Simulation summary

We ran rVV10 on PtTa2S4Se2 [C2/m, #12] and found that its E_form is -0.9 eV/atom. When In5PAs4 [I-4m2, #119] is calculated with SevenNet-l3i5+D3(BJ) (machine-learned potential) (remark: without LO-TO splitting), the highest phonon wavenumber at q = 0 (without LO–TO splitting) is 319 cm-1. We ran r2SCAN on cesium lithium zinc sulfide (CsLiZnS2) [I-4m2, #119] and found that its E_form is -1.4 eV/atom. When Cd3In2GaP3Se3 [Cm, #8] is calculated with PET-OMAD-S (machine-learned potential), the incompressibility is 59 GPa. We ran PBEsol on Pb3CdSSe3 [R3m] and found that its E_form is -0.5 eV/atom. When tantalum nickel silicide (TaNi2Si2) [I4/mmm, #139] is calculated with r2SCAN, the elastic stiffness constant C33 is 341.9 GPa, the elastic stiffness constant C44 is 93.06 GPa, the ν_VRH is 0.322, the polycrystalline longitudinal sound velocity is 6.021 km s⁻¹, the isotropic aggregate VS is 3.085 km s⁻¹ and the ΘD (elastic) is 441.5 K. We ran BEEF-vdW on intermetallic CaAuLi [Imm2, #44] (under 4.5 GPa) and found that its density of states within about 0.2 eV of the Fermi energy is 0.467 states/eV per atom. We ran PBEsol on half-Heusler MgPtSn and found that its cell volume per atom is 21 Å3/atom. We ran WC on Hg2SnGeP4 [I-4, #82] and found that its E_form is 0.0 eV/atom. When intermetallic TiAuZn2 [P4/mmm, #123] is calculated with PBEsol, the elastic stiffness constant C13 is 109.8 GPa, the elastic stiffness constant C33 is 158.8 GPa, the elastic stiffness constant C44 is 71.66 GPa, the free-carrier plasma energy averaged over all directions is 5.265 eV, the intraband plasma frequency ωp (E ∥ ab) is 5.819 eV and the intraband plasma frequency ωp (E ∥ c) is 3.930 eV. When Ge [Cmcm, #63] is calculated with PBEsol, the cell volume per atom is 25 Å3/atom. As measured, Ge (Fd-3m) has a volume of 22.64 Å³/atom (298 K, diffraction). When HfAu4Ga [Cmmm] is calculated with HSE06, the E_form is -0.4 eV/atom. When GeSi8C [R3m] is calculated with MACE-MPA-0 (machine-learned potential) (remark: without LO-TO splitting), the highest phonon wavenumber at q = 0 (without LO–TO splitting) is 631 cm-1. When Al4NP3 [Amm2] is calculated with HSE06, the calculated minimum direct band gap is 0.474 eV. We ran PET-OMat-S+D3(BJ) (machine-learned potential) on Cd6Hg2Se5Te3 [P3m1, #156] and found that its incompressibility is 45 GPa. When In3GaSe2S2 [R3m, #160] is calculated with PBEsol+D3, the elastic stiffness constant C13 is 21.52 GPa, the elastic stiffness constant C33 is 54.00 GPa, the elastic stiffness constant C44 is 17.52 GPa and the ν_VRH is 0.272. When Zr4V2CN5 [P3m1, #156] is calculated with PBEsol, the cell volume per atom is 11 Å3/atom. When copper bismuth tungsten oxide (CuBiW2O8) [P1, #1] (biaxially strained by +0.5% in the (001) plane) is calculated with r2SCAN, the elastic strain energy is 0.377 meV atom⁻¹ and the average of the two in-plane principal stresses (tension taken as positive) is 0.910 GPa. We ran r2SCAN+SOC on Ca2PdGe [Amm2] and found that its cell volume per atom is 25 Å3/atom. We ran r2SCAN+rVV10 on rubidium potassium niobium oxide (RbKNb2O6) [I4mm, #107] (remark: doubtful) and found that its orientationally averaged effective hole mass (harmonic average) is 1.480 m_0. We ran PET-OMAD-S (machine-learned potential) on HfW3 [P4/mmm] and found that its Hill shear modulus is 74.04 GPa, its modulus of elasticity (Hill average) is 200.6 GPa, its elastic stiffness constant C11 is 330.4 GPa, its elastic stiffness constant C12 is 181.8 GPa, its elastic stiffness constant C13 is 180.9 GPa and its elastic stiffness constant C33 is 325.8 GPa. When sodium chloride (NaCl2) [I4/mmm, #139] is calculated with PBEsol, the lowest optical phonon frequency at Γ (imaginary shown as negative) is 34.36 cm-1, the average high-frequency dielectric constant is 2.942, the static refractive index n(0) averaged over directions is 1.715 and the birefringence Δn (ne − no) is 0.572. We ran GFN1-xTB (tight binding) on 2H-WSe2 (ε_biax = +4.5% in the (0001) plane, all other strains zero) and found that its calculated electronic band gap is 1.0 eV. Experimentally, unstrained WSe2 (2H, P63/mmc) has a band gap of 1.2 eV. We ran r2SCAN+rVV10 on intermetallic ZrZnCu4 [F-43m, #216] and found that its cell volume per atom is 13 Å3/atom. We ran optB88-vdW on osmium germanide (OsGe) [P213, #198] and found that its E_form is 0.3 eV/atom. When beryllium arsenide (Be3As2) [P63/mmc, #194] is calculated with HSE06, the calculated electronic band gap is 1.6 eV. We ran HSE06 on Cu2AlSi2 [P-3m1] and found that its E_form is 0.2 eV/atom. We ran r2SCAN on intermetallic Ba2Ag [P-3m1, #164] and found that its lowest optical phonon frequency at Γ (imaginary shown as negative) is 52.34 cm-1, its ρab (phonon-limited, 300 K) is 56.60 μΩ-cm, its 300 K lattice-scattering resistivity along c is 47.13 μΩ-cm, its λ is 0.405 and its 300 K electron mean free path is 5.084 nm. We ran DD-RSH-CAM on Ca2BeN2 [I4/mmm] and found that its calculated electronic band gap is 2.5 eV. We ran r2SCAN on intermetallic LuAu4 [I4/mmm, #139] (in the LaAu4 lattice) (remark: without LO-TO splitting) and found that its highest phonon wavenumber at q = 0 (without LO–TO splitting) is 158 cm-1. When vanadium selenide (VSe2) [R3m, #160] (under 4 GPa) is calculated with HSE06+D3(BJ), the net spin moment is 0.3 μB/atom. When high-temperature Ru2Ge3 (under 12 GPa) is calculated with r2SCAN, the cell volume per atom is 14 Å3/atom. Experimentally, Ru2Ge3 (P-4c2) at ambient pressure has a volume of 14.76 Å³/atom (diffraction).